platinum manganese (Pmma) by r2SCAN meta-GGA (remark: not the ground state; doubtful) -> volume 15.1 Å³/atom [experiment: MnPt (P4/mmm): volume 13.79 Å³/atom (diffraction)]
hexagonal diamond Si (P63/mmc), +2% biaxial strain in the (11-20) plane by PET-OMAD-S (machine-learned potential) -> volume 20.6 Å³/atom [experiment: unstrained Si (Fd-3m): volume 20.02 Å³/atom (diffraction)]
Ti6InBi (P-6m2) by HISS -> volume 17.9 Å³/atom
cobalt ditelluride (Pnnm) by DFT (PBEsol) -> volume 20.9 Å³/atom [experiment: volume 21.60 Å³/atom (diffraction)]
TiP₂O₆F₂ (P3̄m1), +0.75% equibiaxial strain in (0001) by optB88-vdW (remark: doubtful: it relaxed to a cell whose proportions differ from the given one's by over 8%) -> volume 12.2 Å³/atom
NiRh₃ (P6̄m2) by DFT (PBEsol) (remark: not the ground state; doubtful) -> volume 12.9 Å³/atom
Ir₂B₃ (P6₃/mmc) by DFT-LDA -> volume 9.9 Å³/atom
Mg2Pd3Ga (P-3m1) by OFR2 -> volume 14.9 Å³/atom
Zn₂AgMg (I4/mmm) by DFT (PBEsol) -> volume 15.7 Å³/atom
Al₂InScN₄ (P2/m), P = 2 GPa by DFT (PBEsol) -> volume 10.0 Å³/atom
strontium nitride (C2/m) by r2SCAN meta-GGA -> volume 21.3 Å³/atom
ZnYSn2 (P4/mmm) by r2SCAN+SOC -> volume 23.2 Å³/atom